crystal, symmetry, case, method, remark, result, lab value
gold gallium telluride (AuGaTe₂), "Ibam, No. 72", "ultrathin sheet, 2 layers", PBEsol+D3, -, electron effective mass 0.15 electron masses, -
strontium lanthanum silver germanide (SrLaAg₂Ge₂), "P-3m1, No. 164", -, r2SCAN+SOC, doubtful: it includes the strain energy of another functional's geometry, formation energy -0.61 eV per atom, -
palladium fluoride (PdF₄), "Cmce, No. 64", -, rVV10, -, density of states within about 0.2 eV of the Fermi level 0.709 states/eV per atom, -
ordered Cd₀.₂₅Zn₀.₂₅Hg₀.₅S₀.₂₅Te₀.₇₅, "Amm2, No. 38", -, LDA, -, energy of mixing from CdHg3STe3 and CdZn3STe3 in the Amm2 structure 2.176 meV/atom, -
Sc-Co-Pd-Al compound ScCoPdAl, "F-43m, No. 216", "(110) face, 4.3 Å film", SevenNet-l3i5 (machine-learned potential), -, surface energy 1.26 J/m², -
Ti₂NbCN₂, "I4/mmm, No. 139", -, HSE06, doubtful: it includes the strain energy of another functional's geometry, formation energy -1.41 eV per atom, -
cesium titanium selenide (CsTi₅Se₈), "C2/m, No. 12", "point defect Bi_Se (site 3 of 4), 1 in 16", BEEF-vdW, doubtful: it includes the strain energy of another functional's geometry, substitution energy 2.48 eV, -
ordered Cu₂HgSiS₂Te₁.₅Se₀.₅, "P1, No. 1", -, r2SCAN, -, formation energy -0.32 eV per atom, -
BiSb3Te6, Pm, "sheet, 1 layer", PBE0@PBE, -, computed smallest direct gap 1.826 eV, "bulk BiSb3Te6 (alloy, R-3m): band gap = 0.17 eV (FTIR absorption edge)"
MgZn₅GeO₈, "Immm, No. 71", -, PBEsol, -, volume 10.2 Å³ per atom, -
ZrCo6Si6, P6/mmm, -, MACE-MPA-0 (machine-learned potential), -, shear modulus (Hill average) 106.0 GPa; Young's modulus (Hill average) 270.7 GPa; elastic constant C11 333.4 GPa; elastic constant C12 131.4 GPa; elastic constant C13 110.4 GPa; elastic constant C33 463.7 GPa, -
RhIn2, P4/mmm, "Co substituting for Rh, 1 in 8", PBEsol, -, substitution energy 0.98 eV, -
Sr₃Ga₂GeSi, "C2, No. 5", "point defect Zn_Ge, 1 in 5", PBEsol, -, substitution energy 1.32 eV, -
zirconium lead telluride (Zr₅Pb₃Te), "P6₃/mcm, No. 193", "point defect V_Pb[0], 36-atom cell, from the pure elements", rev-vdW-DF2, doubtful: it includes the strain energy of another functional's geometry, formation energy 3.13 eV, -
Mg-In-Ga compound Mg₄In₃Ga₂, "C2/m, No. 12", "(001) face, 8.9 Å film", vdW-DF-C09, doubtful, density of states within about 0.2 eV of the Fermi level 0.533 states/eV per atom, -
indium tin selenide (InSn₂Se₄), "I-42d, No. 122", "point defect V_In[0], 28-atom cell", vdW-DF2, -, density of states within about 0.4 eV of the Fermi level 0.378 states/eV per atom, -